orthorhombic BeB2 (beryllium diboride) in Cmcm, orthorhombic by r²SCAN → formation energy -0.1 eV per atom; vs expt.: BeB2 (phase not stated): formation enthalpy -15.5 kcal/mol (298 K)
tetragonal Cs2CdSnTe4 in I-4, tetragonal by r²SCAN → total magnetic moment per atom 0.0 μ_B/atom
orthorhombic Cu2CdSiS4 in Pmn2_1, orthorhombic by r2SCAN+rVV10 → total magnetic moment per atom 0.0 μ_B/atom
D1a WNi4 by r²SCAN → photon-energy span of the hyperbolic band 0.00 eV, C* 3, CIE 1976 lightness (L*) 83.2, colour coordinate a* -2, CIELAB yellow-blue coordinate b* -2, plasma energy (minimum over polarisation directions) 2.95 eV
HfNb3C4 in Pm-3m by r²SCAN → E_p,mid/E_p,max of the three principal plasma energies 1, solar absorption efficiency of a flat surface 42 %, light transmittance τ_v of a layer of thickness 10 nm under daylight illumination 44 %, localized surface plasmon resonance quality factor −ε_1/ε_2 at 633 nm 0.07, reflectivity at 633 nm 43 %, absolute reflectance anisotropy between polarizations at 633 nm 0 points
cubic ordered In0.125Ga0.875Bi in F-43m, cubic by HSE06 → calculated VBM–CBM gap 0.0 eV
orthorhombic Ca2ZnTe2S in Cmc2_1, orthorhombic, temperature: 300 by HSE06 → maximum directional lattice thermal conductivity κ_lat at T = 300 K (BTE with HSE06 force constants) 3.37 W/m·K, isotopically pure mean κ_L at 300 K (HSE06, BTE) 2.64 W/m·K, four-phonon scattering fraction for heat-carrying phonons at 300 K (BTE, HSE06) 8.5 %, phonon mean free path at 50% cumulative lattice thermal conductivity at 300 K (BTE, HSE06) 33.9 nm, HSE06 lattice thermal conductivity in the a direction at 300 K from the phonon BTE 2.00 W/m·K, b-axis lattice thermal conductivity at 300 K (HSE06, phonon BTE) 2.48 W/m·K
monoclinic ordered Sc2Te2.5Se0.5 in C2/m, monoclinic by r²SCAN → mean free path above which phonons carry half of the heat at 300 K (Boltzmann transport, r²SCAN) 25.0 nm, fractional four-phonon contribution to the inverse lifetime of heat-carrying phonons at 300 K from Boltzmann transport theory at the r2SCAN level 7.3 %
cubic YCo in Pm-3m, cubic by r²SCAN → formation energy -0.1 eV per atom
Bi2TeS2 in R-3m, temperature: 600, bands: hse06, carriers: electrons, doping: 19 by r2SCAN's bands fitted to HSE06's (without spin-orbit coupling) → HSE06 bandgap used in the calculation 1.67 eV
defect chalcopyrite cadmium gallium telluride(110) surface in I-4, tetragonal by r²SCAN (remark: may be polar) → E_surf 0.4 J m⁻²
rhombohedral Ba3Lu4O9 in R3, rhombohedral by Boltzmann equation in r2SCAN → wave-like tunneling fraction of the lattice thermal conductivity at 300 K from the Boltzmann transport equation with r2SCAN 33.68 %, κ_L anisotropy (max/min) at 300 K from the r²SCAN phonon BTE 1.10, lowest principal lattice thermal conductivity at 300 K from the phonon Boltzmann equation with r2SCAN force constants 1.48 W/m·K, r2SCAN BTE mode-averaged phonon linewidth normalized by frequency at 300 K 5.90 %, r²SCAN-calculated mean κ_ph at 300 K 1.53 W/m·K
ThCr2Si2-type LaCo2P2 in I4/mmm, (102) surface by r²SCAN → E_surf 1.3 J m⁻²
hexagonal CdSe (cadmium selenide) in P6_222, hexagonal by HSE06+D3 → formation energy -0.6 eV per atom; vs expt.: CdSe (α, P63mc): formation enthalpy -141.9 kJ/mol (298.15 K, from vapour pressure at 813-1013 K, Knudsen effusion)
CaCd3Se4 in I-42m, (103) surface by r2SCAN+rVV10 → E_surf 0.6 J m⁻²
trigonal LaTiNbO6 in P3, trigonal by r2SCAN, harmonic → frequency of the lowest-lying optic mode at the Brillouin-zone centre (r²SCAN, imaginary taken as negative) 105 cm^-1, r2SCAN maximum zone-center phonon frequency without the nonanalytic correction 748 cm^-1, ω_min at cell-doubling q-points (r2SCAN, negative if imaginary) 10 cm^-1, wavenumber of the largest imaginary mode at the r²SCAN level (written as negative, 0 if absent) 0 cm^-1, maximum phonon frequency (r2SCAN) 773 cm^-1, first moment of the normalized r2SCAN phonon density of states 354 cm^-1
B3 magnesium sulfide by r2SCAN+rVV10 → volumetric mass density 2.09 g/cm³, formation energy with respect to competing phases 56 meV atom⁻¹, energy of cohesion 4.08 eV per atom; vs expt.: MgS (Fm-3m): density 2.68 g/cm³ (pycnometry), cohesive energy 185 kcal/mol, or 4.01 eV per atom (298 K)
trigonal GaSiO3 in P-31m, trigonal by a learned potential, harmonic, on a structure that the potential relaxed and DFT didn't → MLIP-predicted lowest ω_opt(Γ) (< 0 if imaginary) 195 cm^-1, highest zone-centre mode wavenumber from an ML force field neglecting LO/TO splitting 851 cm^-1, phonon ω_min over cell-doubling q (ML potential, < 0 if imaginary) 57 cm^-1, imaginary soft-mode frequency from an ML potential (most negative value, 0 if none) 0 cm^-1, highest phonon wavenumber calculated with a machine-learning force field 975 cm^-1, average phonon frequency from a machine-learning interatomic potential 502 cm^-1
tetragonal Sn5SbTe4 in I4/mmm, tetragonal by r2SCAN+rVV10, from the optical spectrum → plasma frequency ω_p of the free electrons 3.09 eV
orthorhombic IrPdB(010) surface in Fdd2, orthorhombic by r²SCAN → E_surf 2.0 J m⁻²
monoclinic LiSr2Tl3 in Cm, monoclinic by r²SCAN → shear modulus G 17 GPa, elastic modulus (E) 44 GPa
hexagonal SrGa12O19 (strontium hexagallate) in P6_3mc, hexagonal by r²SCAN → mean free path above which phonons carry half of the heat at 300 K (Boltzmann transport, r²SCAN) 3.4 nm, fractional four-phonon contribution to the inverse lifetime of heat-carrying phonons at 300 K from Boltzmann transport theory at the r2SCAN level 9.8 %
SrIn2O4 in Pnma by r2SCANh → volume 13 Å³ per atom; vs expt.: volume 13.10 Å³/atom (diffraction)
orthorhombic Ba2CuSn3(010) surface in Fmmm, orthorhombic by r²SCAN → E_surf 0.8 J m⁻²
tetragonal Mo2Be(332) surface in I4/mcm, tetragonal by r²SCAN → electron work function 4.3 eV
Ti3GeO8 in P2/m by Meep, on r2SCAN with the gap of HSE06 → wire grid polarizer contrast ratio at 193 nm 24.8 dB, transmittance of the wire-grid polariser at a wavelength of 193 nm 29 %
Cu2HfGa in P63/mmc, (10-10) surface by PBEsol → E_surf 2.0 J m⁻²
rutile titanium dioxide by HSE06 → volume 10 Å³ per atom; vs expt.: volume 10.40 Å³/atom (diffraction)
cubic TaPd3 in Pm-3m, cubic by G0W0 from r2SCAN → excited-electron lifetime at 2 eV from one-shot GW 1.9 fs, electron inelastic mean free path λ at 2 eV in the G0W0 approximation 1.1 nm, electron inelastic mean free path λ at 5 eV in the G0W0 approximation 1.2 nm, hot-hole lifetime at 2 eV (G0W0) 11.0 fs, hole λ_inel (2 eV, G₀W₀) 4.3 nm
monoclinic Cs3BP2(010) surface in C2/c, monoclinic by r²SCAN → E_surf 0.2 J m⁻²
tetragonal Pd3Ge(211) surface in I4/mcm, tetragonal by r2SCAN+rVV10 → E_surf 1.8 J m⁻²
trigonal TiNbAlC in P-3m1, trigonal by r2SCAN, from the optical spectrum → plasma frequency ω_p of the free electrons 3.25 eV